Computed values

With DFT-PBE, we obtain for the (100) surface of Ga2AlAs3 (I-4m2) (10.2 Å film) an electron affinity of 4.2 eV. With DFT-PBE, we obtain for the (100) surface of W2CoPtP2 (Pmn21) (4.0 Å film) a vacuum work function of 5.0 eV. Calculations on Hg-site Cu (Cu_Hg) in ZnHgSeTe (R3m, #160) (1 in 7) with DFT-r2SCAN yield a theoretical HOMO-LUMO energy gap ΔE_HL of 0.000 eV and a theoretical width of the largest electronic gap close to E_F of 0.237 eV. With DFT-PBE, we obtain for RuRe (P3m1, #156) an average DOS within approximately ±0.4 eV of the Fermi level of 0.779 states/eV per atom. With WC, we obtain for Ti2HfSr3O9 (P-3m1, #164) a directional harmonic mean hole mass ⟨1/m_h*⟩⁻¹ of 1.153 m_e. With WC, we obtain for an ultrathin sheet of BiSrS2F an electron affinity of 4.4 eV. With DFT-PBEsol, we obtain for Sn2CuAu (Imm2, #44) a ΔE_f of -0.1 eV per atom. Calculations on neutral N at an interstitial site (N_i) in 2H-NbS2 (24-atom cell, Nb-rich) with rSCAN (remark: doubtful: it includes the strain energy of another functional's geometry) yield a defect formation enthalpy ΔH_f of 1.5 eV. With DFT-PBEsol, we obtain for MgGaAlO4 (R3m, #160) a cell volume per atom of 10 Å^3/atom. As measured, SnZnP2 (I-42d) has an ionisation energy of 5.2 eV. With DFT-PBE, we obtain for chalcopyrite SnZnP2(110) surface (I-42d, #122) (6.0 Å film) an E_vac − E_VBM of 5.1 eV. With DFT-PBEsol, we obtain for TaHfN2(11-20) surface (P-6m2, #187) (6.0 Å film) a surface energy of 2.7 J/m². With r2SCAN+rVV10, we obtain for PdCo(10-10) surface (R-3m, #166) (6.2 Å film) (remark: doubtful: it includes the strain energy of another functional's geometry) a surface energy of 2.0 J/m². Calculations on neutral interstitial In (In_i) in AlInN2 (Pmn2_1, #31) (32-atom cell, from the pure elements) with RPBE (remark: doubtful: it includes the strain energy of another functional's geometry) yield a defect formation enthalpy ΔH_f of 8.0 eV. Calculations on Ag2Sr(110) surface (Imma, #74) (10.3 Å film) with PET-OMat-S (machine-learned potential) yield a surface energy of 0.6 J/m². Calculations on Sn substituting for Al (site 1 of 2) in Al4Hf3C6 (R-3m) (25% Sn) with DFT-PBE yield a lattice parameter along the a axis of 3.358 angstrom, a c-axis lattice parameter of 50.25 angstrom, an average of the 4 shortest interatomic distances from the doping site of 2.207 angstrom and an atomic volume change ΔΩ/Ω_0 of 4.730 %. With PET-OMat-S (machine-learned potential), we obtain for CaY2Te3Se (Pm) a bulk modulus of 35 GPa.